Crystal, Symmetry, Case, Theory, Result, lab value
GeSi4C5, "P63mc, No. 186", B-for-C substitution, "r2SCAN+rVV10, against HSE06's band edges", "defect's donor level, below the conduction-band bottom 2.60 eV; dopant acceptor level above the valence-band top 1.06 eV; defect's deepest level, from the nearer band edge 1.06 eV", -
FeO (iron oxide), "P-1, No. 2", -, r2SCAN+U+rVV10, largest atomic moment 3.43 μB; magnetisation 0.00 T; lead of parallel spins over the best other order -47 meV per magnetic atom, "FeO (Fm-3m): ordered moment = 4.03 μB (for Fe, for the composition Fe₀.₉₉O, at 8 K, by neutron diffraction, on a powder)"
Ba4Zr4Al14Te (barium zirconium aluminum telluride), "P2/m, No. 10", -, r²SCAN, density 3.69 g/cm³; energy above competing phases 101 meV/atom; cohesive energy 4.15 eV/atom; states at Fermi level 0.45 per eV per atom, -
B31 RhGe, -, (101) face, r²SCAN, surface energy 1.56 J/m2, -
SiTeO5, "C2/c, No. 15", "neutral missing O atom, μ_O at the O-rich limit", r²SCAN, defect formation energy 2.72 eV, -
Li2Ba2Mg2Al2GeSiN8, "P-4, No. 81", -, r²SCAN, energy of formation -1.07 eV/atom, -
Ba3Hf2TaNbO12, "Cmme, No. 67", -, HSE06, volume 14.4 Å³/atom, -
Al3VO6, Pc, (10-1) surface, r2SCAN+U, surface energy 1.71 J/m2, -